Simulation summary

r²SCANh predicts that ZnS (Pm-3n) has a cell volume per atom of 24 Å^3/atom. In experiments on ZnS (P63mc), the volume is 19.81 Å³/atom (diffraction).

r²SCAN predicts that Ca4U2O9 (P3c1, #158) has a largest site-resolved magnetic moment of 0.88 Bohr magnetons, a net magnetization of 0.00 T and a ferromagnetic stabilization energy relative to the lowest competing magnetic order of -3 meV per magnetic atom.

r²SCAN predicts that LiAuF4 (C2/c, #15) has a r2SCAN electronic dielectric constant of 2.67.

r²SCAN predicts that K3N (P4/mmm) has a cell volume per atom of 44 Å^3/atom. As measured, K3N (P63/mcm) has a volume of 49.98 Å³/atom (diffraction).

GGA-PBE gives Li2PbO3 (C2/c, #15) a total magnetic moment per atom of 0.0 Bohr magnetons per atom.

r²SCAN gives K2LiInF6 (Fm-3m) a total magnetic moment per atom of 0.0 Bohr magnetons per atom.

r²SCAN gives Sr4Ni2Ti2O11 (I4/mmm, #139) a density of 5.44 g/cm³, an energy relative to competing phases of 34 meV atom⁻¹ and a cohesive energy per atom of 5.75 eV/atom.

r²SCAN predicts that Li2Ag7Al3 (I4/mmm) has a cell volume per atom of 16 Å^3/atom.

DD-r²SCANH with spin-orbit coupling gives chalcopyrite CuAlS2 (I-42d) an offset of the lowest direct gap above the band gap computed with DD-r²SCANH of 0.00 eV.

HSEsol gives TlCaI3 (Cmcm, #63) a total magnetic moment per atom of 0.0 Bohr magnetons per atom.

r²SCAN predicts that NaBC2O6 (I-42d, #122) has a total magnetic moment per atom of 0.0 Bohr magnetons per atom.

r²SCAN predicts that La3BN4 (Pnma, #62) has a cell volume per atom of 16 Å^3/atom.

r²SCAN gives NaPdH3 (Pm-3m, #221) a cell volume per atom of 9 Å^3/atom.

r²SCAN predicts that WC-type TaN has a modulus of rigidity of 258.1 GPa and a Young's modulus of 625 GPa. Experimentally, TaN (hexagonal) has a Young's modulus of 590 GPa.

r²SCAN+rVV10 gives NbTeBr3 (P2/c) a total magnetic moment per atom of 0.0 Bohr magnetons per atom.

spin-polarised G0W0 from r²SCAN predicts that KCrS2 (R-3m) (start: r²SCAN) has an energy of the lowest unoccupied d state above the CBM (G0W0 from r2SCAN) of 0.00 eV.

r²SCAN predicts that CaMnGa (P4/nmm, #129) has a formation energy of -0.4 eV/atom.

r²SCAN gives Sc3Zr2In3 (P63/mcm, #193) a density of 5.78 g/cm³, a cohesive energy per atom of 4.22 eV/atom and a Fermi-level density of states of 1.147 per eV per atom.

r²SCAN predicts that Nd2ZnO4 (Pmm2, #25) (remark: 4f levels left out) has a theoretical band gap Eg of 2.4 eV.

GGA-PBE predicts that CrSbO4 (I41md, #109) has a formation energy of -1.6 eV/atom.

r²SCAN predicts that RhPd2Be3 (P4/mmm, #123) has a bulk modulus B0 of 197 GPa.

GGA-PBE gives Na3CuF6 (P21/c, #14) a total magnetic moment per atom of 0.2 Bohr magnetons per atom.

r²SCAN+rVV10 gives Mg3Br4Cl2 (Imma, #74) a density of 3.42 g/cm³, an energy relative to competing phases of 7 meV atom⁻¹ and a cohesive energy per atom of 3.42 eV/atom.

r²SCAN+rVV10 gives NaNi2AlO6 (P2/m, #10) a cell volume per atom of 11 Å^3/atom.

r²SCAN gives La3Co (Pnma, #62) a cell volume per atom of 30 Å^3/atom.

HSE06 predicts that Mn2CrTaO6 (R3, #146) has an electronic band gap at the HSE06 level of 4.19 eV.

r²SCAN predicts that Cr7Se9Br3 (Cm, #8) has a cell volume per atom of 22 Å^3/atom.

optB86b-vdW predicts that Bi2MoO5Br2 (Amm2, #38) has a cell volume per atom of 20 Å^3/atom.

r²SCAN predicts that Th2NiPt (Amm2, #38) has a formation energy of -0.8 eV/atom.

r²SCAN predicts that YNiSi3 (Cmcm, #63) has a cell volume per atom of 16 Å^3/atom. Measurements on YNiSi3 (Amm2) find a volume of 16.59 Å³/atom (diffraction).

r²SCAN+D4 predicts that SiHF3 (Pnma, #62) has a total magnetic moment per atom of 0.0 Bohr magnetons per atom.

r²SCAN gives K2ThO3 (C2/c, #15) a total magnetic moment per atom of 0.0 Bohr magnetons per atom.